[DFT-PBEsol] Ga4AlN5 [R3m]: volume = 11.2 Å³/atom
[DFT-PBEsol] CdSr2TeS6 [I4/m, #87]: volume = 24.2 Å³/atom
[LAK] hcp Hf [P63/mmc]: volume = 23.3 Å³/atom; vs observed: volume 22.38 Å³/atom (diffraction)
[PET-MAD-S 1.6 (machine-learned potential)] K5RbCl6 [C2/m, #12]: volume = 31.9 Å³/atom
[DFT-PBE] NaCl-type tin antimonide, +1% axial strain in the [111] direction: volume = 29.6 Å³/atom; vs observed: unstrained SnSb (Fm-3m): volume 28.79 Å³/atom (diffraction)
[PET-OMAD-S (machine-learned potential)] zinc-blende scandium(III) nitride: volume = 14.2 Å³/atom; vs observed: ScN (Fm-3m): volume 10.94 Å³/atom (diffraction)
[DFT-PBE] Ru5W2Ta3 [P2/m, #10], at a pressure of 4 GPa: volume = 15.4 Å³/atom
[DFT-PBE] theta-aluminum(III) oxide, -1% axial strain in the [001] direction: volume = 9.6 Å³/atom; vs observed: unstrained Al2O3 (C2/m): volume 9.37 Å³/atom (diffraction)
[PET-MAD-S 1.6 (machine-learned potential)] SnZnMgSe4 [I-4, #82]: volume = 27.2 Å³/atom
[DFT-PBE] rock-salt niobium(III) nitride: volume = 10.8 Å³/atom; vs observed: volume 10.47 Å³/atom (diffraction)
[non-SCC DFTB (tight binding)] willemite-II Si3N4 [I-43d]: volume = 9.5 Å³/atom; vs observed: Si3N4 (P63/m): volume 10.40 Å³/atom (295 K, diffraction)
[PET-OMat-S (machine-learned potential)] CoFePt2Ni4 [Pmmm]: volume = 12.3 Å³/atom
[WC] Ag3Sn [P-6m2]: volume = 18.6 Å³/atom; vs observed: Ag3Sn (Pmmn): volume 18.49 Å³/atom (diffraction)
[PET-OMat-S (machine-learned potential)] cubic double perovskite BiKRb2F6: volume = 22.4 Å³/atom; vs observed: volume 20.56 Å³/atom (diffraction)
[DFT-PBEsol] Cd3SeTe2 [P63mc, #186]: volume = 31.9 Å³/atom
[DFT-PBEsol] ordered PbGe0.5Si2.5 [Cm, #8]: volume = 24.3 Å³/atom